Simulation summary

We ran LAK on Pb<sub>2</sub>Si<sub>4</sub>C<sub>3</sub>Ge<sub>3</sub> [P3m1, #156] (remark: doubtful: it includes the strain energy of another functional's geometry) and found that its energy of formation is 0.5 eV per atom. When RbI (B1, Fm-3m) is measured, the formation enthalpy is -1.73 eV/atom (298.15 K). When B2 rubidium iodide is calculated with DFT (PBE), the energy of formation is -1.6 eV per atom. Experimentally, Cd3P2 (P42/nmc) has a formation enthalpy of -27.4 kcal/mol (298 K). When cadmium phosphide [P-3m1, #164] is calculated with r2SCAN meta-GGA, the energy of formation is 0.0 eV per atom. When Pb2TiTaO6 [I4/m] is calculated with r2SCAN meta-GGA (remark: doubtful: it includes the strain energy of another functional's geometry), the energy of formation is -2.4 eV per atom. We ran DFT (PBE) on Hf2SiGe [Pmmm] and found that its energy of formation is -0.4 eV per atom. We ran PBE+U on EuPb<sub>6</sub>F<sub>12</sub>Br<sub>2</sub> [P-6, #174] and found that its energy of formation is -2.7 eV per atom. Experiment gives KNbO3 (Amm2) a formation enthalpy of -1336 kJ/mol (orthorhombic perovskite, powder, 298 K, oxide melt solution calorimetry with thermochemical cycle). When KNbO3 [Amm2] (started as Pm) is calculated with DFT (PBE), the energy of formation is -2.6 eV per atom. When CuI (F-43m) is measured, the formation enthalpy is -67.8 kJ/mol (298.15 K). When wurtzite cuprous iodide is calculated with DFT (PBEsol), the energy of formation is -0.3 eV per atom. When MgSnSe2 [P4/nmm] is calculated with DFT-LDA (remark: doubtful: it includes the strain energy of another functional's geometry), the energy of formation is -0.6 eV per atom. We ran PW91 on AuCu<sub>3</sub>Sb<sub>4</sub> [P2/m, #10] and found that its energy of formation is 0.0 eV per atom. We ran DFT (PBEsol) on Ba<sub>3</sub>HfSn<sub>2</sub>O<sub>9</sub> [Cmmm, #65] and found that its energy of formation is -2.7 eV per atom. Experiment gives InCu2 (η, P63/mmc) a formation enthalpy of -24 kJ/mol. When InCu2 [P-3m1] is calculated with DFT (PBEsol), the energy of formation is 0.2 eV per atom.